Computed values

Al4Zr2C5 (R-3m), Mo substituting for Zr, 1 in 6; r2SCAN meta-GGA; density of states within about 0.4 eV of the Fermi energy: 0.187 states/eV per atom
La3Cu2 (I4/mmm, tetragonal), (101) surface, 7.1 Å thick film; MACE-MPA-0 (machine-learned potential); surface energy: 0.82 J m-2
Sn2PO4Cl (Ama2, orthorhombic); HSE06 hybrid DFT; cell length a: 13.61 angstrom; b: 8.903 angstrom; lattice parameter c: 4.841 angstrom [expt.: a = 13.52, b = 8.673, c = 4.74 Å (diffraction, on the paper's own axes)]
Nb2RhAl3 (P63/mmc, hexagonal); SCAN; computed electronic band gap: 0.00 eV
HgZnCd2S4 (Amm2, orthorhombic); DFT (PBEsol); bulk modulus: 64 GPa
Ba2Cu3O5 (Immm, orthorhombic), (010) surface, 5.9 Å thick film; r²SCAN+rVV10; work function φ: 3.83 eV
SrMgSn (Pnma); HSEsol; computed electronic band gap: 0.00 eV
Pt3Te2Se (R32, rhombohedral); mBEEF (remark: doubtful: the cell and its end members may not have kept one structure); ΔH_mix relative to PtTe (P63/mmc) and PtSe (P63/mmc): 2.415 meV/atom
Zr4ZnIn (C2/m), (100) surface, 14.6 Å film; r2SCAN meta-GGA; average nearest-neighbor distance: 2.913 angstrom; geometric slab thickness excluding atomic radii: 13.18 angstrom; minimum nearest-neighbour distance: 2.785 angstrom
Ti3Zn3N (Fd-3m, cubic), Hf-on-Ti substitution, sublattice concentration 1/12; GAM; density of states within about 0.4 eV of the Fermi energy: 0.723 states/eV per atom
Mg5Bi, thin film exposing the (10-10) face, ~8 Å thick ({11-20} of the parent hexagonal lattice); HSEsol; computed electronic band gap: 0.00 eV
V4Mo (R-3m), (0001) surface, 13.0 Å film; DFT (PBEsol); density of states within about 0.2 eV of the Fermi energy: 1.529 states/eV per atom
BaTiNiAs2 (I-4m2, tetragonal), (100) surface, 6.0 Å thick film; HSE06 hybrid DFT; total magnetic moment per atom: 0.13 μB/atom
Rb2RhF6 (P-3m1, trigonal), neutral interstitial Li atom, simulation box of 27 atoms; AM05; net μ_spin per cell: 2 μB; highest spin magnetic moment among all atomic sites: 0.624 μB
NiCuAl (Cmcm); N12; density of states within about 0.2 eV of the Fermi energy: 0.312 states/eV per atom
K2Sn4Se5S3 (P1, triclinic); DFT (PBEsol) (remark: doubtful); hole conductivity effective mass (directional harmonic mean): 2.224 mₑ
GeBiTe3 (P-31m, trigonal), 2D form, thickness 1 layer; r²SCAN+D3(BJ)-ATM; ionization energy: 5.46 eV
CaMg5Se6 (C2/m, monoclinic), neutral Se interstitial, simulation box of 36 atoms; DD-PBE0; computed largest spacing between adjacent energy levels near the Fermi level: 3.264 eV; computed HOMO-LUMO energy gap ΔE_HL: 3.264 eV
TaIr7 (Fm-3m, cubic), neutral interstitial C atom, simulation box of 32 atoms; DFT-LDA; density of states within about 0.4 eV of the Fermi energy: 0.719 states/eV per atom
MnFe4PdNi4 (P4mm, tetragonal); OFR2; density of states within about 0.4 eV of the Fermi energy: 0.726 states/eV per atom; spin polarization around the Fermi energy: -41.16 %; highest spin magnetic moment among all atomic sites: 3.490 μB
Nb3AsP2 (Fdd2, orthorhombic), (010) surface, 14.3 Å thick film; HSE06 hybrid DFT; EA: 3.76 eV
La2PtCu3 (Fmmm), Au substituting for Pt, 1 in 6; r²SCAN+SOC; density of states within about 0.4 eV of the Fermi energy: 0.606 states/eV per atom
GeTe2, thin film exposing the (001) face, approximately 12 Å thick, with S on the outermost Te sites; BEEF-vdW; EA: 4.90 eV
TiRh4Al5 (P4/mmm, tetragonal), (110) surface, 8.3 Å thick film; PET-OMAD-S (machine-learned potential); surface energy: 1.89 J m-2